Simulation summary

| Compound | Symmetry | System | Method | Result | measured |
|---|---|---|---|---|---|
| trigonal Cu6 S4 Se1 Te1 | No. 156 | - | GGA-PBEsol | calculated energy gap 0.00 eV | - |
| alpha-germanium selenide | No. 62 | - | rev-vdW-DF2 | a-axis lattice constant 11.07 angstrom; lattice parameter b 3.898 angstrom; c lattice constant 4.370 angstrom; mass density 5.340 g/cm^3; average nearest-neighbor distance 2.584 angstrom | a = 10.818, b = 3.833, c = 4.388 Å (powder XRD, on the paper's own axes), density = 5.6 g/cm³ (orthorhombic, 298 K) |
| cubic Ag1 Sn1 | No. 221 | - | GGA-PBE | DOS within ~0.2 eV of E_F 0.363 states/eV per atom | - |
| rhombohedral B1 Ga1 P2 | No. 160 | - | GGA-PBEsol | formation energy from the elements -0.16 eV/atom | - |
| beta-silicon nitride | - | - | GGA-PBEsol | mean atomic volume 10.5 Å³ per atom | volume = 10.40 Å³/atom (295 K, diffraction) |
| rhombohedral ordered Ge0.75Si0.25O2 | No. 148 | +2.4% biaxial strain in the (0001) plane | GW (G₀W₀@PBE) | calculated energy gap 2.67 eV | - |
| full-Heusler Co2VSi | - | - | LDA | calculated energy gap 0.00 eV | - |
| orthorhombic Mg1 Na2 Se2 | No. 72 | +2.4% uniaxial strain along [001] | GGA-PBEsol | a-axis lattice constant 7.003 angstrom; lattice parameter b 11.25 angstrom; c lattice constant 6.452 angstrom; mass density 2.982 g/cm^3; average nearest-neighbor distance 2.684 angstrom; minimum distance from Se to its nearest neighbors 2.573 angstrom | - |
| cubic Na3InF6 (sodium hexafluoroindate) | No. 225 | at 5 GPa | GGA-PBEsol | a-axis lattice constant 8.213 angstrom; mass density 3.571 g/cm^3; average nearest-neighbor distance 2.206 angstrom; minimum distance from In to its nearest neighbors 2.024 angstrom; largest In–ligand distance in the first coordination shell 2.024 angstrom; ΔV/V -8.525 % | - |
| trigonal Mg1 O3 Zn2 | No. 156 | P3m1 order with 33% unlike pairs | SevenNet-l3i5 (machine-learned potential) | formation energy from the elements -1.84 eV/atom | - |
| monoclinic Co1 F10 Mg2 Sr2 | No. 12 | - | r²SCAN | net magnetization 0.00 μ_B/atom | - |
| monoclinic Mg1 Mn1 Te2 | No. 8 | +2.25% uniaxial strain along [001], other dimensions held | GGA-PBEsol | calculated energy gap 1.29 eV | - |